vdW-DF3-opt2 predicts that SrTiH4 in R-3m has an E_form of -0.4 eV per atom.
optB88-vdW predicts that ZrSSe in R3m has an E_form of -1.5 eV per atom.
When unstrained TiB (Pnma) is measured, the band gap is 0 eV (a metal, no gap). HSE predicts that FeB-type titanium monoboride (uniaxial strain ∥ [100]: +4.5%, transverse dimensions constant) has a computed energy gap of 0.0 eV.
GLLB-SC predicts that ZnAlInS2Te2 in C2 (remark: doubtful) has a conduction-band effective mass of 0.27 m_0.
DFT-LDA predicts that ZrTeBrI in R3m has a computed energy gap of 0.5 eV.
TM predicts that CuCrTe₂ in R3̄m (P = 8 GPa) has a density of states within about 0.2 eV of the Fermi energy of 0.360 states/eV per atom, a mean carrier speed at the Fermi energy of 5.230 10⁵ m/s, a spin polarization ratio near the Fermi energy of -32.79 % and a largest local spin magnetic moment μ_spin of 2.334 μ_B.
HSE gives SrMg₄O₅ in C2/m ((001) in-plane biaxial strain of +1.5%) a computed energy gap of 5.0 eV.
PET-OMat-S (machine-learned potential) predicts that Y₂PdMn₃Sn₄ in P4̄m2 (fixed Y₂PdMn₃Ga₄ cell) (remark: doubtful: it relaxed to a cell whose proportions differ from the given one's by over 8%) has a C11 of 132.1 GPa, a C12 of 143.2 GPa, a C13 of 181.2 GPa, a C33 of 161.6 GPa and a C44 of 34.16 GPa.
vdW-DF gives Ti₅Rh₃ in Im3̄m a computed energy gap of 0.0 eV.
HISS gives Nb₂TiVO₈ in Cmmm (remark: doubtful) a computed energy gap of 0.9 eV.
GGA-PBEsol predicts that CaMgZn₂Al₂ in P3̄m1 has an average volume per atom of 19 Å³/atom.
As measured, unstrained AgGaS2 (I-42d) has a volume of 21.15 Å³/atom (diffraction). SCAN predicts that tetragonal silver gallium sulfide ((100) in-plane biaxial strain of +3.6%) has an average volume per atom of 22 Å³/atom.
r²SCAN predicts that TlIrCrO₆ in P312 (remark: doubtful) has a computed energy gap of 0.0 eV.
GGA-PBEsol predicts that Cd8SSe7 in P3m1 has a harmonic average of the effective mass of holes over crystal directions of 0.186 m_0.
MGGAC predicts that Hg₈Ag in I4/mmm (fixed Au₈Ag cell) has a computed energy gap of 0.0 eV.
DFT-LDA gives GeBr3 in R-3 a computed minimum direct band gap of 2.646 eV.